First-principles data

Q: What does GGA-PBEsol give for rhombohedral ZrTi2RuN4 [R3m]?
A: The density of states within about 0.2 eV of the Fermi level is 0.251 states/eV per atom, the shear modulus (Hill average) is 147.6 GPa, the Young's modulus (Hill average) is 376.9 GPa, the elastic constant C11 is 528.4 GPa, the elastic constant C12 is 190.5 GPa and the elastic constant C13 is 208.3 GPa.

Q: What does HSE give for rhombohedral Ba2CuZn [R3m] (at 3 GPa)?
A: The volume is 33.5 Å³/atom.

Q: What does G0W0+BSE give for monoclinic CaClI [C2/m] (+3% uniaxial strain along [001])?
A: The binding energy of the lowest direct exciton is 1.072 eV and the refractive index at 589 nm with excitons is 1.859.

Q: What does DD-r2SCANH give for monoclinic CsK2TlF4 [Cm]?
A: The calculated band gap is 7.04 eV.

Q: What does PET-OMAD-S (machine-learned potential) give for ZB InP?
A: The volume is 25.4 Å³/atom.
Experimentally, it has a volume of 25.41 Å³/atom (diffraction).

Task: estimate the HSE result for trigonal ScInAl2O6 [P-3m1] (at 8 GPa).
Answer: calculated band gap 4.99 eV

Task: estimate the HSEsol result for MnPt2Ga [Fm-3m].
Answer: density of states within about 0.2 eV of the Fermi level 0.366 states/eV per atom, spin polarisation near the Fermi level -14.25 % and largest spin moment on one atom 4.284 μB

Task: estimate the vdW-DF3-opt2 result for CsCl-type RuAl (-0.75% biaxial strain in the (110) plane) (remark: without LO-TO splitting).
Answer: highest zone-center phonon 330 cm-1

Q: What does r2SCANh give for orthorhombic Cs3Au2Br [Immm] (at 2 GPa)?
A: The calculated smallest direct gap is 3.244 eV.

Task: estimate the HSE result for tetragonal CaMgBiH [P4/nmm].
Answer: calculated smallest direct gap 1.290 eV

Task: estimate the PET-OMAD-S (machine-learned potential) result for LiGaTe2 [I4/mcm] (remark: without LO-TO splitting).
Answer: highest zone-center phonon 220 cm-1
Measurements on LiGaTe2 (I-42d) find a highest zone-centre phonon of 340 cm⁻¹ (Raman and infrared spectra).

Task: estimate the GGA-PBEsol result for trigonal CaMg2PAs [P3m1].
Answer: lowest optical phonon at the zone centre (negative if imaginary) 134.4 cm⁻¹, mean electronic relative permittivity 8.644, mean lattice thermal conductivity at 300 K 5.234 W/(m K), lattice thermal conductivity across the c axis at 300 K 5.553 W/(m K), lattice thermal conductivity along the c axis at 300 K 4.598 W/(m K) and mean lattice thermal conductivity at 300 K with a single isotope of each element 5.303 W/(m K)